DFT results

Calculations on delafossite AlCuO2 (space group R-3m) with SevenNet-l3i5 (machine-learned potential) yield a volume per atom of 10 Å^3/atom. As measured, it has a volume of 10.04 Å³/atom (diffraction). With PBEsol, we obtain for Pb3SeSI2 (space group Cm) (1 + 1 superlattice) an electron effective mass of 0.29 m₀.